Simulation summary

LDA run on skippenite (Bi₂Se₂Te) (space group R-3m, No. 166) finished: calculated Eg^dir = 0.424 eV; vs expt.: Bi2Se2Te (alloy, R-3m): band gap 0.25 eV (ARPES at 10-80 K)
PBE run on MnWAs (space group P4/nmm, No. 129), (100) facet, 3.8 Å film (remark: doubtful) finished: D(E) averaged from about 0.2 eV below to about 0.2 eV above EF = 1.048 states/eV per atom
LDA run on Mo₂STe₃ (space group P-3m1, No. 164), indium atom occupying a molybdenum lattice site (next to 6 Te), 1 in 12 (remark: doubtful: it includes the strain energy of another functional's geometry) finished: ΔE_sub = 3.08 eV
PBE run on B2 ScRu (space group Pm-3m), (110) surface, 11.3 Å film finished: surface energy σ = 1.81 J/m2
MACE-MPA-0 (machine-learned potential) run on PtCoSi₂ (space group P2₁, No. 4) finished: ΔEf = -0.47 eV per atom
PBEsol run on Cd (space group Fm-3m), (111) surface, 12.6 Å film finished: work function = 4.16 eV; vs expt.: Cd (hexagonal close-packed, P63/mmc): work function 4.07 eV (photoelectric)
PBE run on NbTaLi₂O₆ (space group R3, No. 146), hafnium atom occupying a niobium lattice site, 1 in 4 finished: a = 5.204 Å, c lattice constant = 14.03 Å, average distance from the dopant site to its 6 nearest neighbors = 2.078 Å, volume change per atom = 1.095 %
PBE run on ScInAl2O6 (space group R3) finished: cell volume per atom = 10.6 Å3/atom